Simulation summary

As measured, Fe3O4 (Fd-3m) has a volume of 10.54 Å³/atom (12 K, diffraction). h-Fe3O4 in Cmcm, #63 was studied in r2SCAN (remark: not the ground state), where its average volume per atom equals 9.8 Å³/atom.
IrCr5 in P4/mmm, #123 (at 8 GPa) was studied in MACE-MPA-0 (machine-learned potential), where its average volume per atom equals 12.0 Å³/atom.
Sr3NiO4 in R-3c was studied in PBEsol, where its average volume per atom equals 15.2 Å³/atom.
Within r2SCAN+D3(BJ), Mo2Se3Te in Pm, #6 is found to have an average volume per atom of 22.3 Å³/atom.
Within BEEF-vdW, Fe3W in P4/mmm, #123 is found to have an average volume per atom of 12.7 Å³/atom.
Within PET-OMat-S (machine-learned potential), Al2LuLaO6 in P-3m1, #164 (at 15 GPa) is found to have an average volume per atom of 11.6 Å³/atom.
BeCd3TeSe3 in R3m was studied in r2SCAN, where its average volume per atom equals 27.0 Å³/atom.
In the lab, PuTe (Fm-3m) shows a volume of 29.09 Å³/atom (diffraction). Within BLYP, PuTe in Pm-3m, #221 is found to have an average volume per atom of 30.6 Å³/atom.
Within PBEsol, K2TeI2Br2 in Fmmm, #69 is found to have an average volume per atom of 37.9 Å³/atom.
Experimentally, unstrained BaPtGe (P213) has a volume of 25.59 Å³/atom (diffraction). Within r2SCAN, BaPtGe in P213 (-3% biaxial strain in the (001) plane) is found to have an average volume per atom of 25.5 Å³/atom.
Pt7ScCa2P3 in I-4m2, #119 was studied in HSEsol, where its average volume per atom equals 16.6 Å³/atom.
Within PBEsol, Ag2NiCo in P-6m2, #187 is found to have an average volume per atom of 13.7 Å³/atom.
PdPtSe2O6 in P-1 (-2% uniaxial strain along [001]) was studied in rev-vdW-DF2, where its average volume per atom equals 15.2 Å³/atom.
Within PBEsol, Mn2BaF6 in P-31m, #162 is found to have an average volume per atom of 16.3 Å³/atom.
Within r2SCAN, Cu6SrF8 in R-3, #148 is found to have an average volume per atom of 12.4 Å³/atom.
Measurements on unstrained GeSe (Pnma) find a volume of 22.57 Å³/atom (diffraction). alpha-GeSe in Pnma, #62 (+1.5% biaxial strain in the (001) plane) was studied in rev-vdW-DF2, where its average volume per atom equals 23.8 Å³/atom.
Within r2SCAN, ZnCd2S2Te in P3m1, #156 (-0.75% uniaxial strain along [1-100]) is found to have an average volume per atom of 26.4 Å³/atom.
MnSn6 in Cmcm was studied in PET-OMat-S (machine-learned potential), where its average volume per atom equals 25.8 Å³/atom.
Within PBEsol, In3NAsSb in Cm, #8 is found to have an average volume per atom of 25.4 Å³/atom.
Within MACE-MPA-0 (machine-learned potential), NiRu5Si6 in C2/m, #12 is found to have an average volume per atom of 12.4 Å³/atom.
Within r2SCAN+rVV10, Hf2Ru2SiGe3 in Amm2 is found to have an average volume per atom of 15.9 Å³/atom.
Ti4SnSiC2 in P-6m2 (+1% uniaxial strain along [11-20]) was studied in r2SCAN, where its average volume per atom equals 13.9 Å³/atom.
Within BEEF-vdW, Mo4W3Ta2 in P-3m1, #164 is found to have an average volume per atom of 16.4 Å³/atom.
Co5Al6 in Immm (+0.8% uniaxial strain along [100]) was studied in r2SCAN, where its average volume per atom equals 12.2 Å³/atom.
Experiment gives HgTe (F-43m) at ambient pressure a volume of 33.70 Å³/atom (diffraction). Within HISS, HgTe in P63/mmc, #194 (at 1 GPa) (remark: doubtful: it relaxed to a cell whose proportions differ from the given one's by over 8%) is found to have an average volume per atom of 34.4 Å³/atom.
Within LDA, TiSiGe in Fdd2, #43 (+1% uniaxial strain along [100]) is found to have an average volume per atom of 14.4 Å³/atom.
Zn5Sc6Si in Cmmm, #65 was studied in r2SCAN, where its average volume per atom equals 18.3 Å³/atom.
Within PBEsol, Pt4Zr3Ti in Pmmm, #47 is found to have an average volume per atom of 17.6 Å³/atom.
LiK2P in Cmcm, #63 was studied in PBEsol, where its average volume per atom equals 27.9 Å³/atom.
SnAu2MgS4 in I-42m, #121 was studied in PET-OMAD-S (machine-learned potential), where its average volume per atom equals 23.0 Å³/atom.
Within MACE-MPA-0 (machine-learned potential), MnBeTe2 in I-42d, #122 (remark: not the ground state) is found to have an average volume per atom of 27.6 Å³/atom.
Within r2SCAN, CdNi2Pd in P4/mmm, #123 is found to have an average volume per atom of 13.9 Å³/atom.